Calculated properties

At the Meep, on r²SCAN level, Cu3RuO6 (copper ruthenium oxide) [R-3] shows a wire-grid polarizer extinction ratio at 248 nm of 17.2 dB and a 248 nm transmittance as a wire-grid polarizer of 44 %.
According to Slack's formula on r²SCAN's elastic constants, double perovskite Ba2ScTaO6 [Fm-3m] has a κL (Slack, 300 K) of 22.52 W/m-K.
At the perturbation theory (r²SCAN) level, ZnPtO3 (zinc platinum oxide) [R-3] shows a high-frequency dielectric constant used as input to AMSET of 6.7.
At the r²SCAN+rVV10 level, CaHg2Se2S [Cmc21] shows a compression modulus of 46 GPa.
At the r2SCAN level, TbAu2Si2 (terbium gold silicide) [I4/mmm] shows a density of 11.01 g/cm3, a formation energy with respect to competing phases of 1 meV atom⁻¹ and an electronic density of states at the Fermi level N(EF) of 0.23 per eV per atom.
According to HSE06, Hf2CN4 [P-3m1] has a calculated min. direct gap of 3.84 eV, a density of 8.19 g/cm3 and a formation energy with respect to competing phases of -7 meV atom⁻¹.
According to r2SCAN, ZrAl2Si (zirconium aluminum silicide) [I-4m2] has a density of 4.38 g/cm3, a formation energy with respect to competing phases of 52 meV atom⁻¹, an E_coh per atom of 4.85 eV atom⁻¹ and an electronic density of states at the Fermi level N(EF) of 0.21 per eV per atom.
At the r2SCAN level, intermetallic CaPtIn [Pnma] shows a compression modulus of 82 GPa.
At the r2SCAN level, Sc4Ru7Ge6 [Im-3m] shows a ΔEf of -0.65 eV atom⁻¹.
According to r2SCAN, SrV2O5 (strontium vanadium oxide) [Pmmn] has a density of 4.21 g/cm3, a formation energy with respect to competing phases of 5 meV atom⁻¹ and an E_coh per atom of 6.08 eV atom⁻¹.
At the r2SCAN level, the (1 3 1) facet of MnFeB3 (manganese iron boride) [Cmcm] shows a surface energy γ of 1.87 J/m2.
At the r2SCAN level, Hf2BN [Cmcm] shows a magnetization M of 0.00 Bohr magnetons per atom.
Measurements on LiNb0.25Ta0.75O3 (alloy, R3c) find a band gap of 4.18 eV (diffuse reflectance). According to HSE06, Li4Ta3NbO12 [R3] has a calculated SOC-corrected band gap of 5.19 eV, a density of 6.76 g/cm3 and a formation energy with respect to competing phases of 2 meV atom⁻¹.
At the HSE06 level, CaTa4VO12 (calcium tantalum vanadium oxide) [P1] (temperature: 300) (remark: without scattering by spins) shows a maximum directional lattice thermal conductivity κ_lat at room temperature (BTE with HSE06 force constants) of 4.24 W/m-K, an average isotopically pure lattice thermal conductivity at room temperature (BTE, HSE06) of 3.56 W/m-K, a phonon thermal conductivity along a at room temperature from the BTE with HSE06 force constants of 3.92 W/m-K, a HSE06 phonon thermal conductivity in the b direction at room temperature from Boltzmann transport theory of 3.94 W/m-K and a phonon thermal conductivity along c at room temperature from Boltzmann transport calculations with the HSE06 hybrid functional of 2.82 W/m-K.
According to r2SCAN, the (2 1 1) facet of intermetallic HfIr3 [Pm-3m] has a surface energy γ of 3.04 J/m2.
According to r²SCAN+U+rVV10, Ti3GeO8 [C222] has a r2SCAN+U Boltzmann-transport lattice thermal conductivity κl along the highest-κ direction at room temperature of 14.85 W/m-K and an increase in lattice thermal conductivity on full isotopic purification at room temperature (dispersion-corrected r2SCAN+U) of 0.71 %.